Simulation summary

Mg4SnGeO8 [F-43m, cubic]
functional: HSE06
mean atomic volume: 11 A^3/atom

Cu2ZnAl2 [Pmmn, orthorhombic]
functional: SevenNet-l3i5 (machine-learned potential)
mean atomic volume: 15 A^3/atom

SrCaNF [R3m, rhombohedral]
functional: r²SCAN
mean atomic volume: 17 A^3/atom

CdSnWO6 [P42nm, tetragonal]
functional: r²SCAN+rVV10
mean atomic volume: 12 A^3/atom

Ni4AgPdSn8 [C2/m, monoclinic]
functional: PBEsol
mean atomic volume: 19 A^3/atom

Cu2InGa5P4S4 [I-42m]
functional: PBEsol
mean atomic volume: 20 A^3/atom

U2N2Te [I4/mmm]
functional: PBEsol
mean atomic volume: 18 A^3/atom
expt.: volume = 19.80 Å³/atom (diffraction)

Hg2GeSiP4 [I-4, tetragonal]
functional: LDA
mean atomic volume: 21 A^3/atom

SnSe [P21/m]
functional: rVV10
mean atomic volume: 28 A^3/atom
expt.: SnSe (Fm-3m): volume = 27.27 Å³/atom (diffraction)

TaPt [P4/nmm, tetragonal]
functional: r²SCAN
mean atomic volume: 17 A^3/atom

Y2Sc2Cu4O4Te3Se [I4mm]
functional: r²SCAN
mean atomic volume: 17 A^3/atom

Y2Co3Ge [P63/mmc, hexagonal]
functional: PBEsol
mean atomic volume: 15 A^3/atom